compound	space group	case	functional	remark	result	lab value
InTe2 (indium telluride)	P-3m1	+1% (10-10) biaxial strain	HSEsol	-	density of electronic states g(E) within roughly 0.2 eV on either side of the Fermi level 0.516 states/eV per atom; average Fermi velocity 8.083 10⁵ m/s	-
Mg3Pd4Al	I4/mmm	-	r²SCAN+SOC	-	density of electronic states g(E) within roughly 0.2 eV on either side of the Fermi level 0.373 states/eV per atom	-
Al2Se5 (aluminum selenide)	C2/m	at a pressure of 1.5 GPa	DFT-LDA	-	computed bandgap 1.12 eV	-
V6TeSe	P3	at a pressure of 12 GPa	SCAN	-	density of electronic states g(E) within roughly 0.4 eV on either side of the Fermi level 0.547 states/eV per atom	-
Ta4Rh4As3P	Pm	-	GGA-PBEsol	-	heat of formation -0.62 eV atom⁻¹	-
VPtTe4 (vanadium platinum telluride)	P2/m	-	rev-vdW-DF2	-	heat of formation -0.28 eV atom⁻¹	-
Ni3Cd	I4/mmm	on the lattice of Ni3Ga	r²SCAN	-	computed bandgap 0.00 eV	-
BiSbSe3	C2/m	-	rSCAN	doubtful: it includes the strain energy of another functional's geometry	heat of formation 0.05 eV atom⁻¹	-
LaLuO3	P3m1	-	GGA-PBEsol	-	lowest Γ-point phonon frequency excluding acoustic modes (imaginary reported as negative) 99.61 1/cm; mean clamped-ion dielectric constant 4.779; direction-averaged n(0) 2.186; refractive index difference ne − no -0.034	-
Hf2SnSe6	C2/m	on the lattice of Hf2TiSe6	HSE	-	computed min. direct gap 1.202 eV	-
Sn3HfS3Se5	P3m1	-	DFT-LDA	-	threshold energy for strong absorption (10 per micrometer) 1.621 eV; reflectance at 589 nm 40.65 %; refractive index at 589 nm 4.138; extinction coefficient at 589 nm 1.219; refractive index at 193 nm 1.548; extinction coefficient at 193 nm 2.571	-
BaRu2SiP	I4mm	-	r²SCAN-L	-	density of electronic states g(E) within roughly 0.2 eV on either side of the Fermi level 0.443 states/eV per atom	-
C4H5N3Se5	P-1	-	r²SCAN+rVV10	-	computed bandgap 1.26 eV	-
MnRhP (manganese rhodium phosphide)	P-62m	-	rMS-RPBEl	-	net spin moment 1.07 μB per atom	saturation moment per atom 1 μB (Fe2P type)
GaAlS3 (gallium aluminum sulfide)	Cmc21	-	MACE-MPA-0+D3(BJ) (machine-learned potential)	-	heat of formation -0.98 eV atom⁻¹	-
Al2GeO2	I4/mmm	at the lattice parameters of Sc2GeO2	r²SCAN	-	density of electronic states g(E) within roughly 0.2 eV on either side of the Fermi level 0.284 states/eV per atom	-
GeSn6C	Amm2	-	PET-MAD-S 1.6 (machine-learned potential)	-	V/N 28.1 Å³ per atom	-
Sc-Au-Pd compound ScAuPd4	F-43m	-	MS0	-	V/N 16.2 Å³ per atom	-
inverse Heusler Mn2CoAl	-	-	DFT-LDA	doubtful	max. atomic spin moment ms 2.186 Bohr magnetons	-
Ca2ZnIn2	C2/m	-	r²SCAN	-	V/N 26.7 Å³ per atom	-
MgCd2Te3 (magnesium cadmium telluride)	C2	[100]–[010] shear strain: +3%	GGA-PBEsol	-	electron effective mass m* 0.07 m₀	-
Th-Bi compound ThBi	R-3m	-	SOGGA11	-	density of electronic states g(E) within roughly 0.2 eV on either side of the Fermi level 0.974 states/eV per atom; average Fermi velocity 6.211 10⁵ m/s; energy relative to the CsCl-type phase 272.4 meV/atom	-
Pt5Si3 (platinum silicide)	Pbam	-	PET-OMAD-S (machine-learned potential)	-	Hill-averaged shear modulus GH 34.19 GPa; modulus of elasticity (Hill average) 97.03 GPa; Voigt-Reuss-Hill Poisson ratio ν_VRH 0.419; longitudinal wave velocity of the polycrystalline aggregate 4.066 km/s; vt (polycrystal) 1.519 km/s; ΘD (elastic) 208.8 K	-
Sr4PBiO	I4mm	-	PBE0	-	V/N 29.4 Å³ per atom	-
C3H5N3O8	Cmc21	at 4 GPa	HSE06+D3(BJ)	doubtful	electron effective mass m* 5.86 m₀	-
CdPb2ZnO4 (cadmium lead zinc oxide)	Imm2	at a pressure of 2.5 GPa	HSEsol	-	computed bandgap 2.26 eV	-
Hg2SiTe4	P1	-	GGA-PBEsol	-	heat of formation -0.04 eV atom⁻¹	-
In3S4 (indium sulfide)	Fd-3m	-2% (001) biaxial strain	GGA-PBEsol	-	V/N 23.5 Å³ per atom	unstrained In3S4 (Fd-3m): volume 22.02 Å³/atom (diffraction)
Hf4C2AsSe	P-6m2	-	GGA-PBEsol	-	heat of formation -1.15 eV atom⁻¹	-
Sc-Ir-Co-Ga compound Sc2IrCoGa4	Amm2	-	SevenNet-0 (machine-learned potential)	-	heat of formation -0.65 eV atom⁻¹	-
Ta-W compound Ta4W	I4/m	-	PET-OMat-S (machine-learned potential)	-	heat of formation -0.05 eV atom⁻¹	-
C2H6Cl5TaTe	Cmc21	-	HLE17	-	harmonic mean of the directional hole effective masses 2.350 m₀	-